formula, symmetry, system, observed, method, remark, result
In3AlGaPAs4, C2, -, -, HSE06 hybrid DFT, -, lattice constant a 5.867 Å; lattice constant b 29.54 Å; lattice constant c 5.867 Å; density 5.042 g/cm³; mean distance to the nearest neighbour 2.514 Å; β of the conventional cell 90.14 °
AgHg2AlS4, I-42m, -, -, HSE06 hybrid DFT, -, lattice constant a 5.844 Å; lattice constant c 11.08 Å; density 5.832 g/cm³; mean distance to the nearest neighbour 2.379 Å
Ti5Co3, P4/mmm, at 6 GPa, -, r2SCAN meta-GGA, -, lattice constant a 2.956 Å; lattice constant c 12.49 Å; density 6.331 g/cm³; mean distance to the nearest neighbour 2.560 Å; shortest distance from Co to its first shell of neighbours 2.548 Å; longest distance from Co to its first shell of neighbours 2.956 Å
HfCoNiSi2, Cccm, +1.2% biaxial strain in the (001) plane, -, r2SCAN meta-GGA, -, lattice constant a 5.272 Å; lattice constant b 9.761 Å; lattice constant c 5.197 Å; density 8.749 g/cm³; mean distance to the nearest neighbour 2.364 Å; shortest distance from Ni to its first shell of neighbours 2.261 Å
beta-berlinite (aluminium orthophosphate), -, -, "a = 5.029, c = 11.05 Å (high-quartz, high-temperature form); AlPO4 (P3121): density = 2.57 g/cm³ (printed as specific gravity)", r2SCAN meta-GGA, -, lattice constant a 5.115 Å; lattice constant c 11.26 Å; density 2.382 g/cm³; mean distance to the nearest neighbour 1.554 Å; shortest distance from Al to another atom 1.729 Å
Wadsley–Roth Nb12WO33, -, -, "a = 22.3, b = 3.828, c = 17.749 Å (single crystal, single-crystal X-ray diffraction, on the paper's own axes)", HSE06 hybrid DFT, -, lattice constant a 22.36 Å; lattice constant b 3.810 Å; lattice constant c 17.78 Å; density 4.799 g/cm³; mean distance to the nearest neighbour 1.844 Å; β of the conventional cell 123.4 °
C13H11Br2N2Sb, Cm, at 8 GPa, "C13H11Br2N2Sb (Cm): a = 7.781, b = 16.546, c = 5.573 Å (single crystal, 120 K, single-crystal X-ray diffraction, on the paper's own axes)", r2SCAN meta-GGA, -, lattice constant a 6.913 Å; lattice constant b 16.05 Å; lattice constant c 4.932 Å; density 2.927 g/cm³; mean distance to the nearest neighbour 1.265 Å; shortest distance from N to its first shell of neighbours 1.328 Å
SrAuBi, P-6m2, -, -, r2SCAN meta-GGA, -, lattice constant a 4.810 Å; lattice constant c 4.591 Å; density 8.910 g/cm³; mean distance to the nearest neighbour 3.052 Å; shortest distance from Au to another atom 2.777 Å
WNi3, P63/mmc, +1.2% biaxial strain in the (11-20) plane, -, r2SCAN meta-GGA, -, lattice constant a 5.072 Å; lattice constant c 4.291 Å; density 12.64 g/cm³; mean distance to the nearest neighbour 2.491 Å; shortest distance from Ni to its first shell of neighbours 2.486 Å; longest distance from Ni to its first shell of neighbours 2.602 Å
selenium(VI) oxide (SeO3), Cmcm, -, "SeO3 (tetragonal, P-421c): density = 3.44 g/cm³ (298 K)", HSE06+D3, -, lattice constant a 5.783 Å; lattice constant b 10.28 Å; lattice constant c 5.669 Å; density 2.502 g/cm³; mean distance to the nearest neighbour 1.591 Å; shortest distance from Se to its first shell of neighbours 1.585 Å
RbZn4As3, P4/mmm, +1% biaxial strain in the (001) plane, "unstrained RbZn4As3 (P4/mmm): a = 4.171, c = 10.355 Å (200 K, diffraction)", DFT (PBEsol), -, lattice constant a 4.176 Å; lattice constant c 10.12 Å; density 5.380 g/cm³; mean distance to the nearest neighbour 2.653 Å; shortest distance from As to its first shell of neighbours 2.496 Å; longest distance from As to its first shell of neighbours 2.630 Å
AlGa3Sn4S4, Pm, -, -, rVV10, doubtful: the cell's symmetry or starting geometry may have kept it from a lower structure, lattice constant a 6.234 Å; lattice constant b 3.555 Å; lattice constant c 14.09 Å; density 4.515 g/cm³; mean distance to the nearest neighbour 2.475 Å; β of the conventional cell 98.72 °
Fe2Cu4Al5In3, C2, -, -, DFT (PBEsol), -, lattice constant a 5.945 Å; lattice constant b 12.09 Å; lattice constant c 5.923 Å; density 6.597 g/cm³; mean distance to the nearest neighbour 2.501 Å; β of the conventional cell 90.81 °
Al3GaP4S12Se4, P1, -0.5% biaxial strain in the (001) plane, -, r2SCAN meta-GGA, -, lattice constant a 7.987 Å; lattice constant b 8.804 Å; lattice constant c 9.937 Å; density 2.859 g/cm³; mean distance to the nearest neighbour 2.114 Å; shortest distance from Al to its first shell of neighbours 2.271 Å
PbGe3SSe3, Cm, -1.5% uniaxial strain along [010], -, HSE06 hybrid DFT, -, lattice constant a 14.57 Å; lattice constant b 3.919 Å; lattice constant c 6.960 Å; density 5.889 g/cm³; mean distance to the nearest neighbour 2.627 Å; shortest distance from Se to its first shell of neighbours 2.567 Å
Rb2LiNiF6, Fm-3m, no spin, -, DFT (PBEsol), -, lattice constant a 8.080 Å; density 4.414 g/cm³; mean distance to the nearest neighbour 2.112 Å
monoclinic hafnium(IV) oxide, P2_1/c, -1.5% biaxial strain in the (001) plane, "HfO2 (P21/c): a = 5.117, b = 5.175, c = 5.291 Å (on the paper's own axes); unstrained HfO2 (monoclinic, P21/c): density = 10.3 g/cm³ (powder)", DFT (PBEsol), -, lattice constant a 5.001 Å; lattice constant b 5.079 Å; lattice constant c 5.316 Å; density 10.49 g/cm³; mean distance to the nearest neighbour 2.044 Å; shortest distance from Hf to its first shell of neighbours 2.009 Å
C4HClN2S2, P21/c, at 0.5 GPa, -, r2SCAN+D3(BJ), -, lattice constant a 7.482 Å; lattice constant b 10.96 Å; lattice constant c 7.826 Å; density 1.899 g/cm³; mean distance to the nearest neighbour 1.351 Å; shortest distance from C to its first shell of neighbours 1.082 Å
PtTa2Te5Se, Cm, -, -, r2SCAN+rVV10, -, lattice constant a 13.67 Å; lattice constant b 3.557 Å; lattice constant c 11.21 Å; density 8.769 g/cm³; mean distance to the nearest neighbour 2.664 Å; β of the conventional cell 117.7 °
Nb5CN4, R-3m, -, -, r2SCAN meta-GGA, -, lattice constant a 3.133 Å; lattice constant c 38.36 Å; density 8.136 g/cm³; mean distance to the nearest neighbour 2.195 Å; shortest distance from N to its first shell of neighbours 2.191 Å; longest distance from N to its first shell of neighbours 2.287 Å
Zn4O3S, I-42m, +1.6% uniaxial strain along [110], -, HSE06 hybrid DFT, -, lattice constant a 4.859 Å; lattice constant c 9.312 Å; density 5.160 g/cm³; mean distance to the nearest neighbour 2.038 Å; shortest distance from O to its first shell of neighbours 1.996 Å; longest distance from O to its first shell of neighbours 2.027 Å
Hg2Zn2S3Te, Cm, -, -, r2SCAN meta-GGA, -, lattice constant a 13.69 Å; lattice constant b 4.132 Å; lattice constant c 7.135 Å; density 6.322 g/cm³; mean distance to the nearest neighbour 2.419 Å; β of the conventional cell 100.2 °
V2NbIr3, P4/mmm, -, -, DFT (PBEsol), -, lattice constant a 2.766 Å; lattice constant c 11.08 Å; density 15.11 g/cm³; mean distance to the nearest neighbour 2.638 Å
TaWMo4CuIr, Pmm2, +3% biaxial strain in the (010) plane, -, r2SCAN meta-GGA, -, lattice constant a 5.079 Å; lattice constant b 4.868 Å; lattice constant c 5.176 Å; density 13.03 g/cm³; mean distance to the nearest neighbour 2.554 Å; shortest distance from Cu to its first shell of neighbours 2.735 Å
Mn3Cr5Fe3Si5, R3m, +3% biaxial strain in the (0001) plane, -, r2SCAN meta-GGA, doubtful, lattice constant a 8.355 Å; lattice constant c 9.981 Å; density 6.050 g/cm³; mean distance to the nearest neighbour 2.452 Å; shortest distance from Si to its first shell of neighbours 2.377 Å; longest distance from Si to its first shell of neighbours 2.999 Å
VNiAs, Pnma, -, -, DFT (PBEsol), -, lattice constant a 6.009 Å; lattice constant b 3.568 Å; lattice constant c 7.041 Å; density 8.120 g/cm³; mean distance to the nearest neighbour 2.356 Å
D019 WCo3, P6_3/mmc, -, "a = 5.11, c = 4.1 Å (D019, Ni3Sn type)", r2SCAN meta-GGA, -, lattice constant a 5.053 Å; lattice constant c 4.109 Å; density 13.19 g/cm³; mean distance to the nearest neighbour 2.483 Å
Ti4VGa3, I4/mmm, -, -, r2SCAN meta-GGA, -, lattice constant a 4.382 Å; lattice constant c 12.78 Å; density 6.115 g/cm³; mean distance to the nearest neighbour 2.679 Å
ZrMnO4, P21/c, at 1.5 GPa, -, r2SCAN meta-GGA, -, lattice constant a 5.488 Å; lattice constant b 4.665 Å; lattice constant c 5.486 Å; density 5.344 g/cm³; mean distance to the nearest neighbour 1.919 Å; shortest distance from O to its first shell of neighbours 1.860 Å
BeCu4S5, R3m, +1% biaxial strain in the (11-20) plane, -, r2SCAN meta-GGA, -, lattice constant a 3.594 Å; lattice constant c 45.60 Å; density 4.180 g/cm³; mean distance to the nearest neighbour 2.202 Å; shortest distance from S to its first shell of neighbours 2.131 Å; longest distance from S to its first shell of neighbours 2.302 Å
Ba2HfO4, I4/mmm, +1% biaxial strain in the (110) plane, -, DFT (PBEsol), -, lattice constant a 4.142 Å; lattice constant c 13.46 Å; density 7.437 g/cm³; mean distance to the nearest neighbour 2.245 Å; shortest distance from O to its first shell of neighbours 2.071 Å; longest distance from O to its first shell of neighbours 2.100 Å
LiZrRhPb, F-43m, -, -, HSE06 hybrid DFT, -, lattice constant a 6.493 Å; density 9.907 g/cm³; mean distance to the nearest neighbour 2.812 Å